Computed values

According to PET-OMAD-S (machine-learned potential), GaIn₄Sb₅ (space group Imm2) ((001) in-plane biaxial strain of -1.2%) has a cell volume per atom of 32.9 Å^3/atom.
According to r2SCAN meta-GGA, Zn₂SeTe (space group P3m1) (at 2 gigapascals) has a cell volume per atom of 24.8 Å^3/atom.
According to TM, Ag₄PdNiY₆ (space group C2/m) has a cell volume per atom of 22.2 Å^3/atom.
At the DFT (PBEsol) level, CdZnZrLa (space group I4/mmm) shows a cell volume per atom of 22.9 Å^3/atom.
At the DFT (PBEsol) level, half-Heusler LiZnAs (space group F-43m) (at 3 GPa) shows a cell volume per atom of 16.2 Å^3/atom.
At the DFT (PBEsol) level, Ga₃AgBa (space group I4mm) shows a cell volume per atom of 22.2 Å^3/atom.
According to DFT (PBEsol), germanium ditelluride (space group P3₁21) has a cell volume per atom of 31.2 Å^3/atom.
Measurements on CdP2 (P43212) find a volume of 23.04 Å³/atom (diffraction). According to r2SCAN meta-GGA, tetragonal cadmium diphosphide has a cell volume per atom of 23.4 Å^3/atom.
According to DFT (PBEsol), W₆AlTa (space group P4/mmm) has a cell volume per atom of 15.8 Å^3/atom.
As measured, LaAg2Si2 (I4/mmm) has a volume of 19.63 Å³/atom (diffraction). According to PET-OMAD-S (machine-learned potential), LaAg₂Si₂ (space group P4/mmm) has a cell volume per atom of 19.1 Å^3/atom.
According to MACE-MPA-0 (machine-learned potential), Al₄InCuO₈ (space group F4̄3m) has a cell volume per atom of 10.2 Å^3/atom.
According to r2SCAN meta-GGA, KBiSn2O6 (space group P4mm) has a cell volume per atom of 13.7 Å^3/atom.
According to HSE12, PdAgAu₆ (space group Cmmm) has a cell volume per atom of 17.2 Å^3/atom.
According to GFN1-xTB (tight binding), tungsten triselenide (space group Im3̄) has a cell volume per atom of 20.6 Å^3/atom.
At the DFT (PBEsol) level, Ga₃Rh₃WV₂Ti₃ (space group Imm2) shows a cell volume per atom of 14.3 Å^3/atom.
At the PET-MAD-S 1.6 (machine-learned potential) level, CaRhCu4 (space group F-43m) shows a cell volume per atom of 14.0 Å^3/atom.